DFT results

formula & space group & case & functional & remark & highest zone-center phonon frequency [cm⁻¹] & experimental value \\
\hline
Sc4La & I4/m & - & PET-MAD-S 1.6 (machine-learned potential) & without LO-TO splitting & 171 & - \\
CuC2N3 & Cmcm & - & optB88-vdW & without LO-TO splitting & 2307 & highest zone-centre phonon = 2294 cm⁻¹ (powder, Raman and infrared spectroscopy) \\
ZrPtGa & P6$_3$/mmc, No. 194 & [11$\bar{2}$0] axis strained by +1.5%, remaining dimensions unchanged & PBEsol & without LO-TO splitting & 256 & - \\
HfSeH$_2$ & Pmn2$_1$, No. 31 & [100] axis strained by +2%, remaining dimensions unchanged & PET-OMAD-S (machine-learned potential) & without LO-TO splitting & 1351 & - \\